Calculated properties

crystal & space group & case & measured & method & remark & CBM depth below vacuum [eV] \\
\hline
AlTaO4 & Pbcn & (010) surface, 11.3 Å film & - & DFT-PBE & - & 3.64 \\
SnGe & P-3m1 & (10-10) surface, 3.7 Å film, hydrogen-capped & - & rev-vdW-DF2 & - & 3.82 \\
Li₂NbBiO₆(11-20) & No. 148 & d_slab = 5.2 Å & - & DFT-PBEsol & - & 5.57 \\
CaPbTe₂(11-20) & No. 166 & d_slab = 6.8 Å & - & RPBE & - & 3.63 \\
β-Si₃N₄(0001) & - & d_slab = 4.3 Å & Si3N4 (amorphous): electron affinity = 2.1 eV & HSE06@PBE & - & 4.03 \\
ZrPt₃SeS₇ & - & freestanding sheet & - & DFT (r2SCAN) & doubtful & 5.26 \\
ordered Cd₀.₅Hg₀.₅S₀.₅Te₀.₅(11-20) & No. 156 & d_slab = 8.7 Å & - & DFT-PBE & - & 4.35 \\
Hf₃SnSe₂S₆ & - & V_Se[0] in a sheet, 36-site supercell & - & DFT (r2SCAN) & - & 5.41 \\
GeSi₅(100) & No. 119 & 3.9 Å film with H-terminated surfaces & - & WC & - & 3.02 \\
Ge₅C(11-20) & No. 156 & d_slab = 3.8 Å & - & DFT-PBEsol & - & 4.32 \\
β-InSe & - & freestanding sheet, thickness 1 layer & InSe (layered, R3m): electron affinity = 4.45 eV (few layers) & PBE+D3 & - & 4.39 \\
monoclinic Ga₂S₃(010) & - & d_slab = 6.3 Å & - & PBE0@PBE & - & 3.69 \\
MoO₃-II & No. 11 & freestanding sheet, thickness 1 layer & MoO3 (Pnma): electron affinity = 6.4 eV & rev-vdW-DF2 & - & 7.02 \\
ordered Sn₀.₇₅Si₀.₂₅S₂ & - & freestanding sheet & - & DFT-PBEsol & - & 5.42 \\
HfSiC₂(11-20) & No. 156 & d_slab = 8.4 Å & - & DFT (r2SCAN) & - & 2.42 \\
ordered Sn₀.₅Si₀.₅O₂(100) & No. 31 & d_slab = 7.4 Å & - & DFT (LDA) & - & 6.22 \\
ordered InTe₀.₅Se₀.₂₅S₀.₂₅ & - & freestanding sheet & - & PBE0@PBE & doubtful & 3.73 \\
In3Ga2AlP6 & C2 & (100) surface, 6.0 Å film & - & DFT-PBE & - & 4.65 \\
InN & F-43m & (110) surface, 8.8 Å film & InN (P63mc): electron affinity = 5.8 eV & revPBE+D3(BJ) & - & 4.54 \\
BiS₂(001) & No. 12 & d_slab = 13.2 Å & - & DFT-PBEsol & - & 3.88 \\
GaSe & No. 12 & freestanding sheet, thickness 1 layer & GaSe (phase not stated): electron affinity = 3.35 eV & r2SCAN+D3(BJ) & - & 3.46 \\
InGaAsBi & R3m & (11-20) surface, 13.2 Å film & - & DFT-PBE & - & 3.89 \\
ordered AlP₀.₄As₀.₆(11-20) & No. 160 & d_slab = 8.0 Å & - & DFT-PBE & - & 4.26 \\
InGa2As3 & Imm2 & (010) surface, 12.5 Å film & - & DFT (r2SCAN) & - & 4.17 \\